Simulation summary

2H-CuInO2 [P63/mmc] was studied in PBEsol, where its calculated smallest direct gap equals 0.781 eV.

hexagonal NbP [P-6m2] was studied in PET-OMAD-S (machine-learned potential) (remark: without LO-TO splitting), where its highest zone-center phonon equals 364 cm-1. As measured, NbP (I41md) has a highest zone-centre phonon of 391 cm⁻¹ (single crystal, Raman at room temperature).

Within PET-OMAD-S (machine-learned potential), rhombohedral LiNO3 [R-3c] (biaxially strained by +2.4% in the (0001) plane, cell otherwise fixed) is found to have an energy relative to the unstrained cell of 4.167 meV/atom and a mean in-plane stress, positive in tension of 2.728 GPa.

ilmenite-type MgGeO3 was studied in LDA, where its volume equals 9.5 Å³/atom. Experiment gives it a volume of 9.67 Å³/atom (diffraction).

Within optB88-vdW, B2 TaMo (remark: doubtful) is found to have a mean Fermi velocity of 7.967 10⁵ m/s.

HfSiC2 [P3m1] was studied in PBE0, where its calculated band gap equals 2.63 eV.

tetragonal CaC2 [I4/mmm] (at 5 GPa) was studied in PBE (remark: doubtful), where its hole mass (harmonic mean over directions) equals 2.183 m_e.

rhombohedral AlBP2 [R3m] was studied in HSE06, where its calculated smallest direct gap equals 2.355 eV.